{"compound": "NaBiTi2O6", "space_group": "P4mm, no. 99", "system": "biaxially strained by +0.5% in the (001) plane", "experiment": "unstrained Bi0.5Na0.5TiO3 (rhombohedral perovskite, R3c): band gap 3.3 eV", "method": "PW91", "calculated Eg (direct) [eV]": 2.299}
{"compound": "SnGe3O8", "space_group": "C2/m", "method": "HSEsol", "calculated Eg (direct) [eV]": 2.621}
{"compound": "Mg2SnSiN4", "space_group": "I-4, no. 82", "system": "biaxially strained by +1.5% in the (001) plane", "method": "PBE+D3(BJ)", "calculated band gap Eg [eV]": 2.09}
{"compound": "cubic PbHfO3", "space_group": "Pm-3m", "experiment": "PbHfO3 (Pbam): volume 14.10 Å³/atom (100 K, diffraction)", "method": "r2SCAN", "volume per atom [Å^3/atom]": 13.9}
{"compound": "ordered In0.2Ga0.8As", "space_group": "I-4m2, no. 119", "method": "r2SCAN", "volume per atom [Å^3/atom]": 23.9}
{"compound": "Sn2GeSiO8", "space_group": "Pm", "method": "SevenNet-0+D3(BJ) (machine-learned potential)", "polycrystalline shear modulus in the Voigt-Reuss-Hill approximation [GPa]": 104.2, "E_Hill [GPa]": 270.4}
{"compound": "Pd6GeSi2", "space_group": "P-6", "method": "r2SCAN", "ΔHf [eV per atom]": -0.65}
{"compound": "PtCu3", "space_group": "Pm-3m", "system": "at 2.5 GPa", "experiment": "PtCu3 (ordered Cu3Au type, Pm-3m) at ambient pressure: a = 3.682 Å", "method": "PBE", "a [angstrom]": 3.712, "density [g/cm^3]": 12.53, "mean nearest-neighbour distance [angstrom]": 2.625, "shortest Pt–X distance (X in the first shell) [angstrom]": 2.625, "longest Pt bond length in the first coordination shell [angstrom]": 2.625, "volume strain εV [%]": -1.433}